DFT results

C24F16N2 (space group P2_1/c, #14) | DD-r2SCANH | theoretical direct gap E_g,dir 3.757 eV
Ba2Sc2Sn2O (space group I4/mmm) | WC (remark: doubtful) | n(589 nm) 2.788
NaAlSe2 (space group I-42d, #122), -1.6% uniaxial strain along [110] | PBEsol | volume per atom 26 A^3/atom [experiment: unstrained NaAlSe2 (C2/c): volume 24.88 Å³/atom (diffraction)]
VWFe2Co8 (space group P-4m2) | MACE-MPA-0 (machine-learned potential) | volume per atom 12 A^3/atom
Pb2FeNbO6 (space group Fm-3m, #225) | HSE06 (remark: not the ground state) | magnetic moment per atom 0.5 μ_B/atom
RbK2Cu3P2 (space group R-3m, #166) | PET-OMat-S+D3(BJ) (machine-learned potential) | volume per atom 23 A^3/atom
MnFeGe2 (space group P4/mmm), -0.75% biaxial strain in the (100) plane | MACE-MPA-0 (machine-learned potential) | strain energy 0.674 meV per atom | half-trace of the in-plane stress tensor (compression negative) -1.221 GPa
C8H10 (space group Pbca), -4.5% biaxial strain in the (100) plane, other dimensions held | rVV10 | min. optical phonon freq. at Γ (imag. as negative) 16.53 cm-1
Mn6CN2 (space group P-31m), at 5 GPa | r2SCAN | electronic density of states near the Fermi level (within about 0.2 eV) 0.516 states/eV per atom | spin polarization around the Fermi energy -6.46 % | maximum local spin moment 2.453 μ_B
Zn4Sn2S3Se3 (space group Cm, #8) | PBEsol | E_f -0.5 eV/atom
PbRhO3 (space group P6_3/mmc, #194) | MACE-MPA-0 (machine-learned potential) (remark: without LO-TO splitting) | highest-frequency Γ mode without LO–TO splitting 580 cm-1
CCl3F3Sn (space group C2/m) | PET-MAD-S 1.6+D3(BJ) (machine-learned potential) | E_f -1.4 eV/atom
Rb2CaMgSb2 (space group I4mm, #107) | N12 (remark: doubtful) | orientationally averaged effective hole mass (harmonic average) 1.332 mₑ
Ni3B2 (space group Imma, #74) | PET-OMat-S (machine-learned potential) | volume per atom 9 A^3/atom
PuGa2 (space group P6/mmm, #191) | LDA (remark: doubtful: it relaxed to a cell whose proportions differ from the given one's by over 8%) | min. optical phonon freq. at Γ (imag. as negative) 96.99 cm-1
YMnCuSb2 (space group I-4m2, #119) | WC (remark: not the ground state) | theoretical bandgap 0.0 eV
Mn3P (space group I-4, #82), +1.6% uniaxial strain along [001] | BEEF-vdW (remark: doubtful: the run may have ended in a false, metastable or unconverged electronic or spin state) | electronic density of states near the Fermi level (within about 0.4 eV) 1.250 states/eV per atom | spin polarization around the Fermi energy 1.24 % | maximum local spin moment 0.563 μ_B
Fe6BN2 (space group P-31m, #162), at 15 GPa | SOGGA | electronic density of states near the Fermi level (within about 0.2 eV) 1.126 states/eV per atom | spin polarization around the Fermi energy -46.16 % | maximum local spin moment 1.341 μ_B
C4H10N2O4 (space group P2_12_12_1, #19), -1.5% biaxial strain in the (001) plane, other dimensions held | r2SCAN+D3(BJ) | theoretical bandgap 5.3 eV [experiment: unstrained C4H10N2O4 (P212121): optical gap 5.1 eV (single crystal, UV-vis absorbance and diffuse reflectance edge)]
MgHg4SeTe4 (space group R3m) | PET-OMat-S+D3(BJ) (machine-learned potential) | E_f -0.2 eV/atom
Co2Pt2Cu3 (space group R3m, #160) | MACE-MPA-0 (machine-learned potential) | Hill-averaged shear modulus G_H 69.60 GPa | Hill Young's modulus E_H 184.7 GPa | elastic stiffness coefficient c11 317.5 GPa | elastic stiffness coefficient c12 142.3 GPa | elastic stiffness coefficient c13 101.2 GPa | elastic stiffness coefficient c33 284.0 GPa
CoNi5 (space group Cmmm, #65) | EAM (force field) | Hill-averaged shear modulus G_H 81.68 GPa | Hill Young's modulus E_H 212.8 GPa | Poisson's ratio from the Hill-averaged bulk and shear moduli 0.303 | longitudinal sound speed in the polycrystalline material 5.691 km s⁻¹ | transverse acoustic velocity v_T in polycrystalline form 3.027 km s⁻¹ | Debye temperature from elastic constants 453.6 K
Ga2Al2PAs3 (space group P3m1) | r2SCAN | lattice constant a 3.965 Å | c 13.05 Å | ρ 4.198 g cm⁻³ | average nearest-neighbor distance 2.422 Å
Fe4IrMnSi2 (space group P-4m2) | TM | electronic density of states near the Fermi level (within about 0.2 eV) 0.836 states/eV per atom | spin polarization around the Fermi energy 13.53 % | maximum local spin moment 2.525 μ_B